Simulation summary

Measurements on Be3Al2Si6O18 (P6/mcc) find a volume of 11.64 Å³/atom (diffraction).
Q: What does MS2 give for Be₃Al₂Si₆O₁₈ beryl?
A: The volume is 11.7 Å^3/atom.